First-principles data

- copper germanium sulfide (Cu2GeS3) (Cmc21): EV93 (remark: doubtful) directional harmonic mean hole mass ⟨1/mh*⟩⁻¹ 0.427 mₑ
- RbHS (P21/m), on the lattice of KHS: HSE average distance from each atom to its closest neighbor 1.886 Å, average of the 10 shortest interatomic distances from the Rb site 3.240 Å
- boron monosulfide (BS) (Fmm2), on the lattice of BSe: HSE06+D3 calculated bandgap 2.6 eV; vs experimental value: BS (rhombohedral (r-BS), R-3m): optical gap 3.1 eV (powder, absorption onset at 400 nm, p-type, UV-vis absorption)
- MoSiGe (P3212): r²SCAN a-axis length 4.692 Å, c lattice constant 6.678 Å, mass per unit volume 7.694 g/cm³, average distance from each atom to its closest neighbor 2.601 Å
- TiGeO4 (P2/c): GGA-PBEsol (remark: without LO-TO splitting) maximum zone-center phonon frequency (no LO-TO splitting) 781 cm^-1
- AuZn5 (P-62m), -1.5% biaxial strain in the (0001) plane, other dimensions held: r²SCAN mean density of states in a window of roughly ±0.2 eV centred on EF 0.166 states/eV per atom, strain energy 5.620 meV per atom, average in-plane stress (tensile positive) -4.258 GPa
- Cd3MgTe4 (P-4m2): PET-OMAD-S (machine-learned potential) G_VRH 12.27 GPa, modulus of elasticity (Hill average) 33.31 GPa, C11 59.14 GPa, C12 23.63 GPa, C13 33.88 GPa, C33 48.23 GPa
- ordered In0.5Ga1.5O3 (R-3): GGA-PBEsol heat of formation -1.8 eV atom⁻¹
- Ni2Zn2Ge (P-3m1): PET-OMat-S (machine-learned potential) heat of formation -0.2 eV atom⁻¹
- KNaHgTe2 (I-4m2): LDA G_VRH 6.68 GPa, modulus of elasticity (Hill average) 18.37 GPa, C11 45.13 GPa, C12 12.53 GPa, C13 15.15 GPa, C33 43.03 GPa
- W2MoS6 (Cm), +1.2% biaxial strain in the (001) plane: rVV10 V/N 19 Å³/atom
- NbRh2Zn (Fmmm): HSE V/N 14 Å³/atom
- Cs2SnCl4Br2 (I4/mmm): GGA-PBEsol V/N 32 Å³/atom
- PbZnSn2Se4 (C2/m): LDA heat of formation -0.4 eV atom⁻¹
- TiMnRhSn (F-43m): SCAN heat of formation -0.5 eV atom⁻¹
- c-boron nitride, +1% biaxial strain in the (111) plane, other dimensions held: HSE calculated min. direct gap 10.42 eV; vs experimental value: BN (hexagonal (layered), P63/mmc): smallest direct gap 6.42 eV (film, 300 K, photocurrent excitation spectroscopy)
- Tl2BiOF5 (I4mm): GGA-PBEsol calculated min. direct gap 1.746 eV
- NbIr3 (Pm-3m): GGA-PBEsol mean density of states in a window of roughly ±0.2 eV centred on EF 0.394 states/eV per atom, mean carrier speed at the Fermi energy 6.090 10⁵ m/s, G_VRH 221.8 GPa, modulus of elasticity (Hill average) 549.2 GPa, C11 569.5 GPa, C12 238.7 GPa
- ZnHfO3 (R3c): r²SCAN+D3(BJ) electron band mass 0.41 mₑ
- BaSr2Al3Sn3H3 (R3): HSE calculated min. direct gap 1.641 eV
- PdNiF6 (R-3): MACE-MPA-0 (machine-learned potential) (remark: without LO-TO splitting) maximum zone-center phonon frequency (no LO-TO splitting) 542 cm^-1
- Ca3Fe2PbO9 (P-3m1): mBEEF (remark: doubtful: it includes the strain energy of another functional's geometry) heat of formation -2.0 eV atom⁻¹
- A15 Mo3Sn (Pm-3n): r²SCAN+rVV10 heat of formation 0.0 eV atom⁻¹
- AlInAsBi (Pmm2), on the lattice of AlInSbBi: r²SCAN average distance from each atom to its closest neighbor 2.724 Å, average of the 4 shortest interatomic distances from the As site 2.714 Å
- Nb2Fe (P-3m1): HSE calculated bandgap 0.0 eV
- CaZrP2 (R-3m): LDA (VWN) mean density of states in a window of roughly ±0.2 eV centred on EF 0.164 states/eV per atom, mean carrier speed at the Fermi energy 6.042 10⁵ m/s
- Al4Sb3As (R-3m), at 1.5 GPa: GGA-PBEsol wavenumber of the lowest-lying optical phonon at the Brillouin zone centre (negative if imaginary) 63.36 cm^-1
- sodium metaborate (NaBO2) (Cmc21), +1.5% uniaxial strain along [010]: WC calculated min. direct gap 4.449 eV
- V2W (I4/mmm): r²SCAN+rVV10 V/N 14 Å³/atom
- cubic zinc selenide, +3% uniaxial strain along [111]: HSE calculated min. direct gap 2.265 eV; vs experimental value: unstrained ZnSe (F-43m): band gap 2.58 eV (298 K, direct)
- BeAl2SiN4 (I-42m): GGA-PBEsol K0 211 GPa
- MgCu2SiS2Se2 (C2): HSE calculated bandgap 2.5 eV